First-principles data

According to GGA-PBE, the (100) surface plane of pyrite-type palladium diselenide (film 9.3 angstroms in thickness) has a work function of 4.85 eV. Measurements on PdSe2 (puckered pentagonal layered, Pbca) find a work function of 4.88 eV (film, 20 layers, Kelvin probe force microscopy). At the GGA-PBEsol level, a neutral vanadium antisite on the titanium site in TiVO₄ in P1, no. 1 (36-atom simulation cell) shows a density of states within about 0.4 eV of the Fermi level of 0.388 states/eV per atom, a spin polarisation near the Fermi level of 79.99 %, a net spin moment of the cell of 7 μB and a largest spin moment on one atom of 0.823 μB. According to GGA-PBEsol, the (11-20) surface of GeSi2C2Sn in P3m1 (7.0 Å film) has a surface energy of 1.05 J/m². According to HSE03, a (110)-oriented film of ZnCdO₂ (film thickness ~9 Å, {100}-oriented with respect to the parent cubic axes, Ca in place of the outermost Cd) has a calculated band gap of 1.40 eV. According to PBEsol+D3(BJ), the (100) surface plane of rutile germanium dioxide in P4₂/mnm, no. 136 (film 6.7 angstroms in thickness) has an electron affinity of 6.30 eV. At the GGA-PBE level, a freestanding sheet of 1T-Nb₂CS₂ (layer number N = 1) shows a calculated band gap of 0.00 eV. Experimentally, bulk Nb2CS2 (MXene) has a band gap of 0 eV (a metal, no gap). According to GGA-PBE, the (11-20) surface plane of InGaAl₂N₄ in P3m1, no. 156 (film 8.1 angstroms in thickness) has an ionization potential of 5.46 eV. At the GGA-PBE level, CoNi₂Fe in P4/mmm, no. 123 shows a calculated band gap of 0.00 eV. At the GFN1-xTB (tight binding) level, Si₅C₂Ge₂Sn in R3m, no. 160 shows a density of states within about 0.4 eV of the Fermi level of 0.276 states/eV per atom. According to rigid-ion Morse (force field), SnGeSi₂O₈ in P1, no. 1 has a transverse speed of sound in a polycrystal of 2.737 km/s and an elastic Debye temperature of 348.0 K. At the r2SCAN+SOC level, the (10-10) surface plane of MoNbAs₂ in P-3m1, no. 164 (film 5.8 angstroms in thickness) shows a density of states within about 0.2 eV of the Fermi level of 0.827 states/eV per atom. According to GGA-PBEsol, a neutral antimony antisite on the gold site (next to 5 In and 3 Sb) in Au₂In₃Sb in R3m, no. 160 ((0001) biaxial strain ε = +2% (indexed on the ordered crystal's axes), 24 atoms per cell) (remark: doubtful) has a density of states within about 0.4 eV of the Fermi level of 0.402 states/eV per atom. At the GGA-PBEsol level, the (11-20) surface of Al2NP in R3m (3.4 Å film) shows a calculated band gap of 2.66 eV. According to PET-OMAD-S (machine-learned potential), the (11-20) surface plane of MgHg₄S₅ in R3m, no. 160 (film 6.3 angstroms in thickness) has a surface energy of 0.33 J/m². According to MACE-MPA-0 (machine-learned potential), Br substituting for Cl in LiCl in P3m1 (1 in 18) has a substitution energy of 0.51 eV. According to GGA-PBEsol, neutral interstitial hydrogen in fcc hafnium (27-atom simulation cell) has a largest shift of a host atom of 0.028 Å.